Computed values

1. Pd3Pt3Si2 (Pmmm): PBE near-Fermi-level density of states (DOS, window half-width ≈ 0.2 eV) 0.319 states/eV per atom
2. tetragonal FeTe (P4/nmm): r²SCAN+rVV10 near-Fermi-level density of states (DOS, window half-width ≈ 0.2 eV) 0.560 states/eV per atom, ⟨v_F⟩ 4.113 10⁵ m/s, DOS spin polarization near E_F 26.37 %, max. atomic spin moment m_s 2.602 μ_B [observed: ordered moment 2 μB (for Fe, approximate, slightly off-stoichiometric)]
3. monoclinic TiMo2NiSi4 (Pm, #6), -3% [100] uniaxial strain, lateral dimensions fixed: PBE near-Fermi-level density of states (DOS, window half-width ≈ 0.2 eV) 0.485 states/eV per atom, E_strained − E_unstrained 14.88 meV/atom, uniaxial tensile stress (negative in compression) -11.44 GPa
4. murashkoite (FeP), -1% (001) biaxial strain: PBEsol (remark: not the ground state) near-Fermi-level density of states (DOS, window half-width ≈ 0.2 eV) 0.429 states/eV per atom, DOS spin polarization near E_F -34.59 %, max. atomic spin moment m_s 0.353 μ_B, E_strained − E_unstrained 2.890 meV/atom, mean in-plane normal stress in the tension-positive convention -4.411 GPa [observed: unstrained FeP (MnP-type orthorhombic, helimagnetic, Pnma): ordered moment 0.46 μB (for Fe, neutron diffraction)]
5. SrNiOTe (Cmcm), at 6 GPa: r²SCAN+SOC (remark: doubtful: the average over energy may be far from the value at the Fermi level itself, and can even change the other way) near-Fermi-level density of states (DOS, window half-width ≈ 0.2 eV) 0.275 states/eV per atom
6. orthorhombic NbRuO4 (Cmmm, #65), -1% (010) biaxial strain: PBE near-Fermi-level density of states (DOS, window half-width ≈ 0.2 eV) 0.658 states/eV per atom
7. CaCu5-type LaCu5 (P6/mmm): PBE (remark: doubtful) near-Fermi-level density of states (DOS, window half-width ≈ 0.2 eV) 0.665 states/eV per atom
8. monoclinic Ta2WPtSi4 (Pm, #6): LDA near-Fermi-level density of states (DOS, window half-width ≈ 0.2 eV) 0.595 states/eV per atom
9. 1T-VTe2, +3% [0001] uniaxial strain, lateral dimensions fixed: PBE+rVV10L near-Fermi-level density of states (DOS, window half-width ≈ 0.2 eV) 0.676 states/eV per atom, ⟨v_F⟩ 3.190 10⁵ m/s, DOS spin polarization near E_F 4.17 %, max. atomic spin moment m_s 0.785 μ_B
10. tetragonal TaSiGe2 (P-4m2, #115): r2SCAN near-Fermi-level density of states (DOS, window half-width ≈ 0.2 eV) 0.742 states/eV per atom, ⟨v_F⟩ 3.447 10⁵ m/s
11. tetragonal Ba2TiMoO6 (P4/mmm, #123): PBEsol near-Fermi-level density of states (DOS, window half-width ≈ 0.2 eV) 0.255 states/eV per atom
12. B2 CoGa (Pm-3m, #221): LAK near-Fermi-level density of states (DOS, window half-width ≈ 0.2 eV) 0.579 states/eV per atom, ⟨v_F⟩ 2.434 10⁵ m/s
13. cubic Laves phase HfZn2: PBE near-Fermi-level density of states (DOS, window half-width ≈ 0.2 eV) 1.159 states/eV per atom
14. trigonal SnPt2Te6 (P-3m1, #164), uniaxial [0001] strain of -2.4%: PBE+D3(BJ) near-Fermi-level density of states (DOS, window half-width ≈ 0.2 eV) 0.443 states/eV per atom, E_strained − E_unstrained 2.369 meV/atom, uniaxial tensile stress (negative in compression) -1.360 GPa
15. trigonal Li2TaO2 (P-3m1, #164), +4.5% shear, axes [010] and [100]: SCAN (remark: doubtful) near-Fermi-level density of states (DOS, window half-width ≈ 0.2 eV) 0.134 states/eV per atom
16. orthorhombic CuFeBr4 (Cmmm, #65): PBEsol near-Fermi-level density of states (DOS, window half-width ≈ 0.2 eV) 0.735 states/eV per atom, DOS spin polarization near E_F -18.34 %